Computed values

HSE gives the (101̄1) face of AlFe₃Ge (R3̄m) (12.6 Å thick film) a magnetization M of 1.5 μB/atom. vdW-DF-C09 gives the (112̄0) face of Al₂Ga₃Y (P3̄m1) (11.3 Å thick film) (remark: doubtful: it includes the strain energy of another functional's geometry) a surface energy σ of 1.2 J m-2. rev-vdW-DF2 gives the (112̄0) face of CGe₆Si (R3m) (9.5 Å thick film) a density of states within about 0.2 eV of the Fermi energy of 0.197 states/eV per atom. GGA-PBEsol gives the (110) face of MoP (I4₁md) (7.9 Å thick film) a calculated bandgap energy of 0.0 eV. Experiment gives bulk MoP (P-6m2) a band gap of 0 eV (a metal, no gap). r²SCAN gives the point defect P_O (site 2 of 3) in h-Fe₃O₄ (Cmcm) (1 out of 24) a density of states within about 0.4 eV of the Fermi energy of 0.404 states/eV per atom, a near-E_F spin polarization of 1.76 %, a total spin moment per cell of 6.736 Bohr magnetons and a maximum spin magnetic moment on a single atom of 3.904 Bohr magnetons. rev-vdW-DF2 predicts that CaZrP2 (R-3m) has a density of states within about 0.4 eV of the Fermi energy of 0.168 states/eV per atom. r²SCAN predicts that the neutral point defect V_Ag (11-fold site) in Ag₅F₈In (I4̄) (28-atom supercell) has an avg. 1NN radial relaxation around the defect (+ outward, − inward) of -0.015 Å and a maximum host-atom displacement Δr_max of 0.829 Å. GGA-PBEsol gives the point defect Fe_In (site 1 of 2) in BInP₂ (P3m1) (1 out of 8) (remark: doubtful: the cell isn't fully relaxed) a substitution energy of -2.2 eV.